{"compound": "Ti2Si2MoC5", "space_group": "P3m1, #156", "system": "P3m1 site ordering, fraction of unlike pairs = 0%", "method": "HSE06", "remark": "doubtful: it includes the strain energy of another functional's geometry", "energy measured from that of the P3m1 ordering with an unlike-pair fraction of 25% [meV atom⁻¹]": 40.14}
{"compound": "PtSiGe", "space_group": "P4/nmm, #129", "method": "PBEsol", "volume [Å³/atom]": 17}
{"compound": "Ba2GaVO6", "space_group": "Fm-3m, #225", "method": "PBEsol", "Voigt-Reuss-Hill Poisson ratio ν_VRH": 0.263, "longitudinal sound velocity vl (polycrystalline) [km s⁻¹]": 6.638, "transverse elastic wave velocity in the polycrystal [km s⁻¹]": 3.767, "Debye temperature from elastic constants [K]": 543.0}
{"compound": "Ti3C2As", "space_group": "P63/mmc", "method": "rev-vdW-DF2", "DOS near EF (about ±0.4 eV) [states/eV per atom]": 0.443}
{"compound": "Cu2CdSe4", "space_group": "I41/a, #88", "method": "HSE06", "calculated E_gap [eV]": 0.0}
{"compound": "Hf2PtS4Te2", "space_group": "P3m1, #156", "method": "HSE06+D3(BJ)", "calculated E_gap [eV]": 0.0}
{"compound": "Cr2AgSe4", "space_group": "Fd-3m", "system": "spins up-up-down-down", "method": "HSE06", "net spin moment [μ_B/atom]": 0.0}
{"compound": "CaV2O6", "space_group": "P4/mmm, #123", "method": "HSE06", "E_form [eV per atom]": -2.5, "lab value": "CaV2O6 (C2/m): formation enthalpy -2329 kJ/mol, or -2.682 eV/atom (298 K, Kubaschewski's thermochemical tables)"}
{"compound": "C2N2O6S2", "space_group": "C2/c, #15", "method": "LDA", "remark": "doubtful", "directionally averaged hole effective mass (harmonic mean) [m₀]": 6.062}
{"compound": "UIr", "space_group": "P21/c, #14", "method": "PBEsol", "shortest U–neighbor distance in the first coordination shell [Å]": 2.679, "maximum distance from U to its first-shell neighbors [Å]": 2.982}
{"compound": "SiF4", "space_group": "C2/c, #15", "method": "HSE06+D3", "remark": "doubtful: two programs disagree under rVV10", "volume [Å³/atom]": 15, "lab value": "SiF4 (I-43m): volume 15.83 Å³/atom (diffraction)"}
{"compound": "Lu4ZrSn3O14", "space_group": "R-3m, #166", "system": "fixed Lu4Sn3GeO14 cell", "method": "r2SCAN", "directionally averaged hole effective mass (harmonic mean) [m₀]": 1.110}